crystal, space group, case, theory, remark, result, measured
BaTeBr6, C2/m, -, r²SCAN, -, volume 37 Å^3/atom, -
ReMoNb2Te8, "P3m1, No. 156", -, r²SCAN+rVV10, -, density of states within about 0.4 eV of the Fermi energy 0.406 states/eV per atom; spin polarization near E_F -4.39 %; highest spin moment of any atom 0.619 μ_B, -
ZrSiO4, Cmmm, -, HSE12s, -, computed smallest direct gap 3.333 eV, -
CuCNS, P63mc, -, HSE06, -, computed smallest direct gap 3.555 eV, "CuCNS (rhombohedral beta-CuCNS, R3m): smallest direct gap 3.84 eV (film, UV-vis absorption)"
Fe7Au9, I4/mmm, -, r²SCAN, not the ground state, density of states within about 0.4 eV of the Fermi energy 0.714 states/eV per atom; spin polarization near E_F -8.48 %; highest spin moment of any atom 3.360 μ_B, -
Zr6O3N, R-3, -, SevenNet-l3i5 (machine-learned potential), -, formation energy from the elements -1.9 eV/atom, -
VGeO4, "I-4, No. 82", -, MACE-MPA-0 (machine-learned potential), doubtful: it relaxed to a cell whose proportions differ from the given one's by over 8%, elastic stiffness constant C44 7.34 GPa; isotropic Poisson ratio (VRH) 0.269; polycrystalline longitudinal elastic wave velocity v_l 3.577 km s⁻¹; aggregate shear-wave velocity V_S 2.011 km s⁻¹; Debye temperature from elastic constants 243.3 K, -
Mo2TiSe2Te4, "P3m1, No. 156", -, HSE06, doubtful: it includes the strain energy of another functional's geometry, formation energy from the elements -0.6 eV/atom, -
Ni5Cu7, P3m1, -, EAM (force field), without LO-TO splitting, highest optical phonon frequency at Γ 274 cm⁻¹, -
GeSi7, "Cm, No. 8", "+1.6% biaxial strain parallel to (010), zero out-of-plane strain", Tersoff (force field), -, E_strain 7.156 meV atom⁻¹; average in-plane stress (tensile positive) 3.417 GPa, -
ZnCoTe2, P-4m2, -, r²SCAN+rVV10, -, bulk modulus B_0 22 GPa, -
In8Al, I4/mmm, -, mBEEF, -, formation energy from the elements 0.1 eV/atom, -